How well do first-principles methods describe SmYbSe3 (Cmcm)?

Volume: calculated: r2SCAN+rVV10 25.67 Å³/atom | lab: 25.57 Å³/atom (diffraction)